Calculated properties

formula  space group  theory  result  lab value
α-aluminum(III) oxide  -  r²SCAN  average linear thermal expansion coefficient at 300 K 5.6 ppm/K; linear thermal expansivity α averaged over the range 300–1000 K 7.7 ppm/K; full-QHA average linear expansion coefficient α at 300 K 5.7 ppm/K; mode-averaged Grüneisen parameter ⟨γ⟩ at T = 300 K 1.36; thermal pressure coefficient at 300 K 4.2 MPa/K; zero-point volume expansion 0.95 % of volume  linear thermal expansion coefficient = 9 10⁻⁶/K (hexagonal), Grüneisen parameter = 1.32 (α, rhombohedral, high-temperature value, thermal expansion)
B-Nb2O5  C2/c  r²SCAN  average linear thermal expansion coefficient at 300 K 3.8 ppm/K; linear thermal expansivity α averaged over the range 300–1000 K 4.7 ppm/K; full-QHA average linear expansion coefficient α at 300 K 3.8 ppm/K; mode-averaged Grüneisen parameter ⟨γ⟩ at T = 300 K 0.49; thermal pressure coefficient at 300 K 1.2 MPa/K; zero-point volume expansion 0.48 % of volume  Nb2O5 (phase not stated): linear thermal expansion coefficient = 1.76 10⁻⁶/K
beta-NaFeO2-type zinc germanium dinitride  -  r²SCAN  average linear thermal expansion coefficient at 300 K 4.8 ppm/K; linear thermal expansivity α averaged over the range 300–1000 K 6.3 ppm/K; full-QHA average linear expansion coefficient α at 300 K 4.9 ppm/K; mode-averaged Grüneisen parameter ⟨γ⟩ at T = 300 K 1.01; thermal pressure coefficient at 300 K 2.6 MPa/K; zero-point volume expansion 0.72 % of volume  -
hexagonal tungsten monocarbide  P-6m2, no. 187  r²SCAN  average linear thermal expansion coefficient at 300 K 3.6 ppm/K; linear thermal expansivity α averaged over the range 300–1000 K 4.6 ppm/K; full-QHA average linear expansion coefficient α at 300 K 3.6 ppm/K; mode-averaged Grüneisen parameter ⟨γ⟩ at T = 300 K 1.51; thermal pressure coefficient at 300 K 4.2 MPa/K; zero-point volume expansion 0.49 % of volume  linear thermal expansion coefficient = 5.2 10⁻⁶/K (α, hexagonal, 298 to 1273 K)
ordered Ga$_{0.25}$Al$_{0.75}$Sb  P-43m, no. 215  r²SCAN+rVV10  average linear thermal expansion coefficient at 300 K 5.0 ppm/K; linear thermal expansivity α averaged over the range 300–1000 K 5.5 ppm/K; full-QHA average linear expansion coefficient α at 300 K 5.1 ppm/K; mode-averaged Grüneisen parameter ⟨γ⟩ at T = 300 K 0.64; thermal pressure coefficient at 300 K 0.83 MPa/K; zero-point volume expansion 0.37 % of volume  -
SrPdSn3  I4mm  r²SCAN  average linear thermal expansion coefficient at 300 K 14.7 ppm/K; linear thermal expansivity α averaged over the range 300–1000 K 15.1 ppm/K; full-QHA average linear expansion coefficient α at 300 K 16.1 ppm/K; electronic thermal expansion coefficient α$_{el}$ 0.1 ppm/K; mode-averaged Grüneisen parameter ⟨γ⟩ at T = 300 K 1.78; thermal pressure coefficient at 300 K 2.8 MPa/K  -
TeOF$_{2}$  P2$_{1}$, no. 4  r²SCAN+rVV10  average linear thermal expansion coefficient at 300 K 23.0 ppm/K; mode-averaged Grüneisen parameter ⟨γ⟩ at T = 300 K 0.85; thermal pressure coefficient at 300 K 2.0 MPa/K; zero-point volume expansion 0.63 % of volume; equilibrium volume at 300 K 14.96 Å³ per atom; ρ(300 K) 5.04 g/cm^3  volume = 15.07 Å³/atom (diffraction)
zirconium silicon telluride  P4/nmm, no. 129  r²SCAN+rVV10  average linear thermal expansion coefficient at 300 K 12.9 ppm/K; full-QHA average linear expansion coefficient α at 300 K 14.3 ppm/K; electronic thermal expansion coefficient α$_{el}$ 0.3 ppm/K; mode-averaged Grüneisen parameter ⟨γ⟩ at T = 300 K 0.80; thermal pressure coefficient at 300 K 1.4 MPa/K; zero-point volume expansion 0.46 % of volume  -
B3 aluminum monophosphide  -  r²SCAN  average linear thermal expansion coefficient at 300 K 3.5 ppm/K; linear thermal expansivity α averaged over the range 300–1000 K 4.5 ppm/K; full-QHA average linear expansion coefficient α at 300 K 3.5 ppm/K; mode-averaged Grüneisen parameter ⟨γ⟩ at T = 300 K 0.56; thermal pressure coefficient at 300 K 0.92 MPa/K; zero-point volume expansion 0.49 % of volume  linear thermal expansion coefficient = 4.5 10⁻⁶/K (zinc blende)
ordered In$_{0.875}$Al$_{0.125}$As  F-43m, no. 216  r²SCAN+rVV10  average linear thermal expansion coefficient at 300 K 5.0 ppm/K; linear thermal expansivity α averaged over the range 300–1000 K 5.4 ppm/K; full-QHA average linear expansion coefficient α at 300 K 5.1 ppm/K; mode-averaged Grüneisen parameter ⟨γ⟩ at T = 300 K 0.65; thermal pressure coefficient at 300 K 0.92 MPa/K; zero-point volume expansion 0.31 % of volume  -
SrPtIn$_{2}$  Cmcm, no. 63  r²SCAN  average linear thermal expansion coefficient at 300 K 15.4 ppm/K; full-QHA average linear expansion coefficient α at 300 K 17.0 ppm/K; electronic thermal expansion coefficient α$_{el}$ 0.1 ppm/K; mode-averaged Grüneisen parameter ⟨γ⟩ at T = 300 K 1.54; thermal pressure coefficient at 300 K 2.6 MPa/K; zero-point volume expansion 0.34 % of volume  -
YAl7N8  Cm  r²SCAN  average linear thermal expansion coefficient at 300 K 3.4 ppm/K; linear thermal expansivity α averaged over the range 300–1000 K 5.2 ppm/K; full-QHA average linear expansion coefficient α at 300 K 3.5 ppm/K; mode-averaged Grüneisen parameter ⟨γ⟩ at T = 300 K 0.81; thermal pressure coefficient at 300 K 1.9 MPa/K; zero-point volume expansion 0.78 % of volume  -